Simulation summary

## copper bismuth niobium oxide (CuBiNb2O6) (Pmm2, No. 25)
MACE-MPA-0 (machine-learned potential) results
lowest optical phonon at the zone centre (negative if imaginary): -108.9 cm⁻¹

## zinc blende ZnS (F-43m, No. 216), (001) plane strained biaxially by +2%
GGA-PBEsol results
mean electronic relative permittivity: 6.096
long-wavelength refractive index (mean over directions): 2.469
observed: unstrained ZnS (F-43m): refractive index 2.34 (at 671 nm); unstrained ZnS (cubic, F-43m): electronic permittivity 5.1 (298 K)

## TiPtSe2Te2 (P-3m1), at 3 GPa
HSE results
net moment: 0.05 μB/atom

## copper chromium telluride (CuCrTe2) (P-3m1, No. 164)
HSE03 results
calculated band gap: 0.00 eV

## calcium cadmium phosphide (CaCd2P2) (P-3m1, No. 164), +1.6% uniaxial deformation along [11-20]
GW (G0W0 from PBE) results
calculated band gap: 1.35 eV
observed: unstrained CaCd2P2 (P-3m1): band gap 1.58 eV (powder, photoluminescence)

## alpha-PbF2 (Pnma), +1% biaxial strain in the (010) plane, other dimensions held
HSE06@PBE results
calculated smallest direct gap: 5.799 eV
observed: unstrained PbF2 (Fm-3m): band gap 5.84 eV (298 K, reflectance)

## molybdenum sulfide (MoS2), 2D slab, ε_biax = +4% in plane
GGA-PBEsol results
calculated band gap: 0.96 eV

## Ga3BP3Sb (P3m1, No. 156)
PET-OMat-S (machine-learned potential) results
elastic constant C44: 30.65 GPa
Poisson's ratio (Hill average): 0.293
Vickers hardness (empirical estimate): 5.336 GPa
longitudinal speed of sound in a polycrystal: 5.202 km/s
transverse speed of sound in a polycrystal: 2.812 km/s
elastic Debye temperature: 343.2 K